Simulation summary

Within r2SCAN meta-GGA, LaLiSiO4 (space group I-4, #82) is found to have a formation energy of -3.2 eV per atom.

Ba3Ti3O12B2 (space group P-62m, #189) was studied in r2SCAN meta-GGA, where its volume equals 13 Å³ per atom. Measurements on it find a volume of 13.03 Å³/atom (diffraction).

CuCl2 (space group I-42d, #122) was studied in r2SCAN+rVV10, where its bulk modulus equals 14 GPa.

NiO(OH) (space group Cm) was studied in r2SCAN+rVV10 (remark: the magnetic order is undecided), where its largest atomic moment equals 0.87 μB, its magnetisation equals 0.36 T, its size of the spin polarisation at Fermi level equals 100 % and its lead of parallel spins over the best other order equals 4 meV per magnetic atom.

Au5Cu2Mg (space group P4/mmm, #123) was studied in r2SCAN meta-GGA, where its bulk modulus equals 139 GPa.

AcMn2LaO6 (space group R32, #155) (transition: Curie) was studied in r2SCAN disordered spins, mean field, where its mean-field Curie temperature from disordered spins equals 1201 K.

ZnPtScLu (space group P4/nmm, #129) was studied in r2SCAN meta-GGA, where its calculated band gap equals 0.0 eV.

Al3BC (space group P63/mmc) was studied in r2SCAN meta-GGA, where its calculated band gap equals 0.7 eV.